DFT results

With LDA, we obtain for orthorhombic Ti3VSi8 (Amm2) (biaxially strained by -1.6% in the (001) plane) an atomic volume of 13.1 Å³/atom. Calculations on ZrSnS3Se (P3m1) (-0.75% biaxial strain in the (0001) plane) with rev-vdW-DF2 yield an atomic volume of 23.4 Å³/atom. With r2SCAN, we obtain for rhombohedral Mo2As2O (R-3m) (+3% uniaxial deformation along [0001]) an atomic volume of 20.5 Å³/atom. With PBEsol, we obtain for MgB2HfO6 (R-3) an atomic volume of 9.7 Å³/atom. With vdW-DF2, we obtain for monoclinic CuZn3O4 (Cm) an atomic volume of 13.1 Å³/atom. Calculations on TiCo6Ge3Si3 (P3m1) with PBE yield an atomic volume of 12.4 Å³/atom. When PbSe (Fm-3m) is measured, the volume is 28.71 Å³/atom (diffraction). Calculations on rock-salt PbSe (Fm-3m) with revTPSS yield an atomic volume of 29.0 Å³/atom. Calculations on monoclinic ordered Hf0.5Zr0.5GeO4 (P2) (biaxially strained by -0.5% in the (100) plane) with PBE yield an atomic volume of 12.8 Å³/atom. Calculations on tetragonal ZrPbS (P4/nmm) with SevenNet-l3i5 (machine-learned potential) yield an atomic volume of 21.3 Å³/atom. Calculations on Sn2Ge5Si5 (P1) with PW91 yield an atomic volume of 24.6 Å³/atom. Calculations on Al6N5P (P3m1) with r2SCAN yield an atomic volume of 11.7 Å³/atom. As measured, CuGaO2 (R-3m) has a volume of 11.32 Å³/atom (diffraction). Calculations on 2H-copper gallium oxide with MS2 yield an atomic volume of 11.1 Å³/atom. With MACE-MPA-0 (machine-learned potential), we obtain for monoclinic EuCaMn4P4 (P2/m) an atomic volume of 17.0 Å³/atom. Calculations on hexagonal Ca3ZnO4 (P-6m2) with PBE yield an atomic volume of 15.7 Å³/atom. In the lab, unstrained GaN (P63mc) shows a volume of 11.52 Å³/atom (diffraction). With PBE+D3, we obtain for wurtzite GaN (P63mc) (+1.5% biaxial strain in the (11-20) plane) an atomic volume of 11.9 Å³/atom. Experiment gives PbZrO3 (Amm2) a volume of 14.36 Å³/atom (diffraction). With PBE, we obtain for PbZrO3 (Amm2) an atomic volume of 15.0 Å³/atom. With MEAM (force field), we obtain for tetragonal MnFeNi6 (P4/mmm) (biaxially strained by +1.6% in the (001) plane) an atomic volume of 11.4 Å³/atom. Calculations on rhombohedral Mg2Zn5O7 (R3m) (external pressure of 12 GPa) with PET-OMAD-S+D3(BJ) (machine-learned potential) yield an atomic volume of 10.8 Å³/atom. With rigid-ion Morse (force field), we obtain for cubic Sr2TiSnO6 (Fm-3m) an atomic volume of 12.7 Å³/atom. Experiment gives AlAs (F-43m) a volume of 22.67 Å³/atom (diffraction). With GFN1-xTB (tight binding), we obtain for zinc-blende aluminum arsenide (F-43m) an atomic volume of 21.7 Å³/atom. Calculations on elpasolite cesium sodium lanthanum chloride with PET-OMat-S (machine-learned potential) yield an atomic volume of 34.8 Å³/atom. Calculations on monoclinic TiNbN2 (P2/m) with r2SCAN yield an atomic volume of 10.1 Å³/atom. Calculations on trigonal ordered Mg0.75Zn0.25O (P3m1) (biaxially strained by +1.5% in the (11-20) plane) with rigid-ion Morse (force field) yield an atomic volume of 12.1 Å³/atom. Calculations on orthorhombic Cu6PbGa (Pmm2) with PBE yield an atomic volume of 14.6 Å³/atom. With PBEsol, we obtain for orthorhombic TaWRu (Amm2) an atomic volume of 15.6 Å³/atom. With PBEsol, we obtain for trigonal Pt4CuAl3 (P3m1) an atomic volume of 14.5 Å³/atom. With revPBE, we obtain for rhombohedral MgSnSSe (R3m) an atomic volume of 23.7 Å³/atom. Calculations on trigonal GeSi2 (P-3m1) (biaxially strained by -2% in the (0001) plane) with Tersoff (force field) yield an atomic volume of 20.2 Å³/atom. In the lab, unstrained Mg2Ni (P6222) shows a volume of 17.25 Å³/atom (diffraction). With EAM (force field), we obtain for hexagonal Mg2Ni (P6_222) (biaxially strained by +1.2% in the (11-20) plane) (remark: doubtful: it relaxed to a cell whose proportions differ from the given one's by over 8%) an atomic volume of 19.4 Å³/atom. Calculations on trigonal ordered MoSSe0.75Te0.25 (P3m1) (biaxially strained by +2.25% in the (0001) plane) with PET-OMAD-S+D3(BJ) (machine-learned potential) yield an atomic volume of 18.5 Å³/atom. Experimentally, Cu (Fm-3m) has a volume of 11.81 Å³/atom (diffraction). With revPBE, we obtain for fcc copper an atomic volume of 12.3 Å³/atom. Experimentally, ThIr5 (P6/mmm) has a volume of 17.48 Å³/atom (diffraction). Calculations on CaCu5-type ThIr5 with r2SCAN yield an atomic volume of 17.6 Å³/atom.